Computed values

compound, symmetry, system, method, result, experiment
cubic CdSe, F-43m, -, SevenNet-0 (machine-learned potential), cell volume per atom 30.0 Å³/atom, CdSe (P63mc): volume 28.05 Å³/atom (diffraction)
WMoAl10, P312, "silicon substituting for aluminum (site 5 of 5), 1 out of 30", DFT (PBE), length of lattice vector a 4.910 angstrom; length of lattice vector c 8.863 angstrom; average bond length at the dopant site (12 nearest neighbors) 2.772 angstrom; ΔV/V (per-atom volumes) -0.505 %, -
Na2Au, I4/mcm, "(101) surface, 11.2 Å slab", PET-MAD-S 1.6 (machine-learned potential), E_surf 0.42 J m⁻², -
BaSrCa2Nb4O12, I4mm, -, DFT (PBEsol), ΔEf -2.88 eV/atom, -